Calculated properties

tetragonal CS2 [P4_2/mnm, tetragonal], under an applied pressure of 2 GPa | HSE06+D3 | theoretical direct gap Eg,dir: 3.510 eV
ZnS [P63mc], +0.75% uniaxial strain along [1-100] | Stillinger-Weber (force field) | V/N: 19.8 Å³ per atom; vs experiment: unstrained ZnS (16-layer polytype, P63mc): volume = 19.78 Å³/atom (diffraction)